Calculated properties

With DFT-PBEsol, we obtain for a neutral hafnium monovacancy (site 1 of 2) in ordered Hf0.5Zr0.25Ti0.25O2 in Pm, no. 6 (24-atom cell, from the pure elements) an energy of formation of 16.44 eV.
With DFT-PBEsol, we obtain for the (110) surface of Cd3Se2Te in Cmc21, no. 36 (8.7 Å film) an E_vac − E_CBM of 4.14 eV.
Calculations on the (11-20) surface of ordered Cd0.5Zn0.5O in P3m1, no. 156 (5.2 Å film) with PBEsol+D3(BJ) yield a theoretical band-gap energy of 1.11 eV.
With DFT-PBEsol, we obtain for ZrGe2Si3N8 in Pm a static ε_r of 10.6.
Calculations on the (110) surface of ordered CdS0.5Se0.5 in P4/mmm, no. 123 (11.1 Å film) with WC (remark: doubtful) yield an average DOS within approximately ±0.2 eV of the Fermi level of 0.099 states/eV per atom.
Calculations on a sheet of ZrPCl in P3m1 (2 layers) with PBE+D3(BJ) yield a cleavage energy of 0.39 J/m^2.
Calculations on a neutral gallium monovacancy in ordered Ga0.5Al0.5N in Pmc21, no. 26 (32-atom cell) with DFT-r2SCAN yield a total spin moment per cell of 3 μ_B and a maximum atom-resolved spin moment of 0.484 μ_B.
Calculations on the (100) surface of SrCu2O3 in Pmmn (7.9 Å film) with DFT-PBEsol yield an average nearest-neighbor distance ⟨d_NN⟩ of 1.982 angstrom, a slab thickness d between the centres of the outermost atoms of 6.048 angstrom and a minimum atomic pair distance r_min of 1.863 angstrom.
With DFT (LDA), we obtain for the (010) surface of MgAl4 in P-1, no. 2 (18.8 Å film) a workfunction of 4.03 eV.
With DFT-HSE06, we obtain for ordered W0.5Mo0.5S0.25Se1.75 in Pm, no. 6 a theoretical width of the largest electronic gap close to E_F of 1.406 eV and a theoretical E_gap (HOMO-LUMO) of 1.406 eV.
Calculations on SrLaBi in I4/mmm, no. 139 with DFT-PBE yield a formation energy per atom of -0.77 eV per atom.
With DFT-PBEsol, we obtain for Si5Ge2C in P-42m, no. 111 a density of 3.498 g/cm^3, an average nearest-neighbor distance ⟨d_NN⟩ of 2.135 angstrom, a length of lattice vector a of 5.204 angstrom, a cell length c of 5.217 angstrom, an average distance d_avg from Ge to the 4 nearest atoms of 2.360 angstrom and an average distance d_avg from C to the 4 nearest atoms of 2.006 angstrom.
With DFT-r2SCAN, we obtain for the (110) surface of RhAl3 in P4/mmm, no. 123 (10.1 Å film) a workfunction of 4.57 eV.
Calculations on the (010) surface of In6P3Sb2As in Cm, no. 8 (13.0 Å film) with PW91 (remark: doubtful: it includes the strain energy of another functional's geometry) yield a surface energy of 0.40 J/m^2.
Calculations on a phosphorus atom occupying a selenium lattice site (site 3 of 3) in a sheet of W2MoS3Se3 (16.7% P) with DFT-PBE (remark: doubtful: the moment doesn't fit the electron count, so bands are partly filled on this k-mesh) yield a total spin moment per cell of 0.524 μ_B and a maximum atom-resolved spin moment of 0.082 μ_B.
With PBE+D3(BJ), we obtain for As2SSeCl2 in P21/m, no. 11 a direction-averaged hole mass m_h (harmonic mean) of 1.123 m0.
With DFT-PBEsol, we obtain for the (110) surface of orthorhombic tridymite (SiO2) in C2221, no. 20 (13.0 Å film) a theoretical minimum direct band gap of 2.103 eV. When bulk SiO2 (P42/mnm) is measured, the optical gap is 8.75 eV (single crystal, 290 K, optical absorption threshold).
Calculations on V substituting for Zr in HfZrN2 in P-6m2 (1 in 9) with DFT (LDA) (remark: doubtful: it includes the strain energy of another functional's geometry) yield a substitution energy E_sub of 2.26 eV.
Calculations on the (0001) surface of Al2S3 in R-3c (10.9 Å film) with WC yield an E_vac − E_CBM of 5.98 eV.
Calculations on ordered TiAl0.5Ga0.5O3 in R3, no. 146 with MACE-MPA-0 (machine-learned potential) yield a formation energy per atom of -2.70 eV per atom.
Calculations on Ga substituting for Si (site 5 of 6) in MoSi3C4 in Cm (1 in 12) with DFT-PBEsol yield an average DOS within approximately ±0.4 eV of the Fermi level of 0.241 states/eV per atom.
Calculations on NbSeSBr2 in P-1, no. 2 with PBE+D3(BJ) yield a length of lattice vector a of 6.566 angstrom, a cell length b of 6.606 angstrom, a cell length c of 7.336 angstrom, a density of 4.892 g/cm^3, an average nearest-neighbor distance ⟨d_NN⟩ of 2.457 angstrom and a mean layer spacing of 6.554 angstrom.
With DFT (LDA), we obtain for the (010) surface of ordered AlP0.2As0.6Sb0.2 in Cm, no. 8 (4.1 Å film) an E_vac − E_CBM of 3.81 eV.
With DFT-r2SCAN, we obtain for the (001) surface of ThGe2 in Cmcm (9.9 Å film) a workfunction of 3.61 eV.
With DFT-PBE, we obtain for a neutral Li vacancy in LiBiF6 in R-3 (32-atom cell) an average displacement of first-nearest-neighbor atoms away from the defect site of 0.062 angstrom and a max. displacement of host atoms of 0.087 angstrom.
Calculations on the (001) surface of MoFe2B4 in Immm, no. 71 (12.5 Å film) with WC yield a workfunction of 4.31 eV.
With DFT-PBE, we obtain for the (001) surface of pyrite-type OsSe2 (5.9 Å film) an E_vac − E_CBM of 4.49 eV.
With WC, we obtain for ordered Zr0.5Ti0.5N in P4/mmm, no. 123 an average DOS within approximately ±0.4 eV of the Fermi level of 0.410 states/eV per atom.
With r²SCAN+D3(BJ), we obtain for a nanosheet of NbMoSe4 in Cm, no. 8 (2 layers) a workfunction of 5.70 eV.
Calculations on a (111)-cut slab of HfIr3 (about 9 Å thick) with revPBE yield a workfunction of 4.34 eV.
Calculations on a neutral niobium monovacancy in MoNbS4 in P-6m2, no. 187 (under -1.2% of biaxial strain in the (0001) plane, 24-atom cell, from the pure elements) with DFT-PBEsol (remark: doubtful: it includes the strain energy of another functional's geometry) yield an energy of formation of 5.69 eV.
Calculations on ilmenite CdTiO3 with AM05 (remark: doubtful: it includes the strain energy of another functional's geometry) yield a formation energy per atom of -2.25 eV per atom. In the lab, it shows a formation enthalpy of -1231 kJ/mol (298 K, Barin's thermochemical tables).